## S5TeVW2 (space group Cm)
LAK results
theoretical bandgap energy: 0.00 eV

## B3NP2 (space group Imm2), +3.6% uniaxial strain along [001]
GW (G0W0 from HSE06) results
theoretical bandgap energy: 1.93 eV

## NbCu4 (space group I4/m)
r2SCAN results
crystallographic density D_x: 8.986 g/cm³
average nearest-neighbor distance: 2.473 Å
cell parameter a: 5.681 Å
lattice constant c: 3.974 Å
mean Cu-site bond distance (CN = 12): 2.631 Å

## sodium fluorotitanate (space group P-31m)
HSE06 results
theoretical minimum direct band gap: 7.176 eV

## Ba2MgO6Te (space group C2/m), in the unit cell of Sr2MgTeO6
DD-RSH-CAM results
theoretical minimum direct band gap: 6.214 eV

## TaAs (space group R3m)
MACE-MPA-0 (machine-learned potential) results
volume: 17.6 A^3/atom

## Sr7CaAs4 (space group R3m), on the lattice of Sr7CaP4
r2SCAN results
average nearest-neighbor distance: 2.980 Å
mean As-site bond distance (CN = 6): 3.019 Å

## InS3Si (space group P-31m), biaxially strained by +1% in the (0001) plane
HSE06+D3 results
cell parameter a: 6.250 Å
lattice constant c: 6.674 Å
crystallographic density D_x: 3.517 g/cm³
average nearest-neighbor distance: 2.243 Å
distance from indium to the closest atom in its first coordination shell: 2.671 Å
d_max from In to its first coordination shell: 2.671 Å

## OsRuSe4 (space group P21/c)
HSE12 results
theoretical bandgap energy: 1.04 eV

## B2 MgY
PET-OMAD-S (machine-learned potential) results
remark: without LO-TO splitting
highest phonon wavenumber at q = 0 (without LO–TO splitting): 223 1/cm

## CHf4N3 (space group I4/mmm)
PBEsol results
bulk modulus: 275 GPa

## CsGeH3 (space group R3m)
PBEsol results
bulk modulus: 12 GPa

## Co (space group Pm-3n)
r2SCAN results
electronic density of states near the Fermi level (within about 0.2 eV): 1.071 states/eV per atom
spin polarisation of the electronic states near the Fermi level: -76.10 %
largest single-site spin moment (m_max): 1.992 μB
measured: Co (P63/mmc): ordered moment = 1.71 μB (powder, for Co)

## Al5Ga2Sb7 (space group R3m)
PET-OMat-S+D3(BJ) (machine-learned potential) results
E_f: -0.07 eV per atom

## NbAg2Au2 (space group Cm)
r2SCAN results
average nearest-neighbor distance around Au (CN = 12): 2.907 Å
average nearest-neighbor distance around Ag (CN = 12): 2.910 Å

## bct elemental silicon (space group I4/mmm), +1.5% [001] uniaxial strain
r2SCAN results
cell parameter a: 6.628 Å
lattice constant c: 3.899 Å
crystallographic density D_x: 2.178 g/cm³
average nearest-neighbor distance: 2.356 Å
distance from silicon to the closest atom in its first coordination shell: 2.356 Å
d_max from Si to its first coordination shell: 2.379 Å
measured: unstrained Si (cubic, Fd-3m): density = 2.33 g/cm³ (298 K)